DFT results

BEEF-vdW gives Cu2HgSiO4 (space group Pmn21) an atomic volume of 13 A^3/atom.

DFT-PBEsol gives Hf4AlC3 (space group P63/mmc) (under biaxial strain of -0.5% in the (11-20) plane) an atomic volume of 14 A^3/atom.

PET-OMAD-S (machine-learned potential) predicts that Ti2MoWAg6Al6 (space group Fmmm) has an atomic volume of 16 A^3/atom.

DFT-PBEsol gives ScAuV2O7 (space group C2) an atomic volume of 14 A^3/atom.

DFT (r2SCAN) predicts that Ba4CuAgAu2O8 (space group I4/mmm) has an atomic volume of 18 A^3/atom.

DFT (r2SCAN) gives AuZn5 (space group P21/m) (under biaxial strain of -0.75% in the (010) plane) an atomic volume of 15 A^3/atom.

SevenNet-0 (machine-learned potential) gives TiNb6C2N5 (space group Imm2) an atomic volume of 11 A^3/atom.

MACE-MPA-0 (machine-learned potential) gives Zr2TiPt4Si4 (space group Immm) (-1.2% [010] uniaxial strain) an atomic volume of 16 A^3/atom.

DFT-PBEsol gives Ni2In-type Cu2In an atomic volume of 15 A^3/atom.

r2SCAN+rVV10 gives C2GeSi (space group R3m) (under biaxial strain of -1% in the (0001) plane) an atomic volume of 12 A^3/atom.

DFT-PBEsol gives Rh4Zn3As (space group I4/mmm) an atomic volume of 13 A^3/atom.

rVV10 gives C8H10N2 (space group P21/c) an atomic volume of 9 A^3/atom. In experiments on it, the volume is 9.35 Å³/atom (295 K, diffraction).

r2SCAN-L predicts that NbRu2Mg (space group Fm-3m) has an atomic volume of 15 A^3/atom.

PET-MAD-S 1.6 (machine-learned potential) predicts that Hg3SnSe2Br6 (space group C2/m) has an atomic volume of 33 A^3/atom.

r2SCAN+D3(BJ) gives sulfur (space group P3221) (at 1.5 GPa) an atomic volume of 22 A^3/atom. Experimentally, S (Fddd) at ambient pressure has a volume of 25.52 Å³/atom (diffraction).

PET-MAD-S 1.6 (machine-learned potential) gives MgSc4Al5 (space group P4/mmm) an atomic volume of 19 A^3/atom.

DFT (r2SCAN) gives Cs2CaMg2Te4 (space group C2/m) an atomic volume of 39 A^3/atom.

DFT (r2SCAN) gives Co2O (space group P-31m) an atomic volume of 11 A^3/atom.

MEAM (force field) gives Fe6Co2MnNi (space group I4mm) (I4mm site ordering, fraction of unlike pairs = 71%) an atomic volume of 12 A^3/atom.

hybrid DFT (HSE06) gives K3Ag2AuAs2 (space group P21/m) an atomic volume of 28 A^3/atom.

PET-OMat-S (machine-learned potential) predicts that MnTiVS4 (space group Cm) has an atomic volume of 16 A^3/atom.

DFT-PBEsol predicts that Rb2Sc2Sb2S (space group I4/mmm) has an atomic volume of 31 A^3/atom.

DFT (r2SCAN) predicts that Hf2ZrMoN2 (space group Amm2) has an atomic volume of 15 A^3/atom.

DFT (r2SCAN) predicts that KTlInF7 (space group Amm2) has an atomic volume of 16 A^3/atom.

PBEsol+D3(BJ) predicts that CsICl6 (space group R-3) has an atomic volume of 28 A^3/atom.

DFT (r2SCAN) gives Ba2BiBr (space group R-3m) (under biaxial strain of -3% in the (0001) plane) an atomic volume of 42 A^3/atom.

DFT (r2SCAN) predicts that La3IrNi2Pb3 (space group P-62m) (under biaxial strain of -0.75% in the (0001) plane) has an atomic volume of 23 A^3/atom.

HSE06+D3 predicts that β-indium monoselenide (-1% [0001] uniaxial strain) has an atomic volume of 30 A^3/atom.

rVV10 gives C10H6Ga2F4N4 (space group C2/m) an atomic volume of 12 A^3/atom.

DFT-PBEsol predicts that Pb2MgCdSn2Se6 (space group C2) (under biaxial strain of -1% in the (010) plane) has an atomic volume of 25 A^3/atom.

DFT (r2SCAN) gives Ga3PAsSb (space group P3m1) (P3m1 site ordering, fraction of unlike pairs = 8%) an atomic volume of 24 A^3/atom.

SOGGA gives ZnHg4Se2Te3 (space group I-4m2) (under biaxial strain of +0.5% in the (001) plane) an atomic volume of 31 A^3/atom.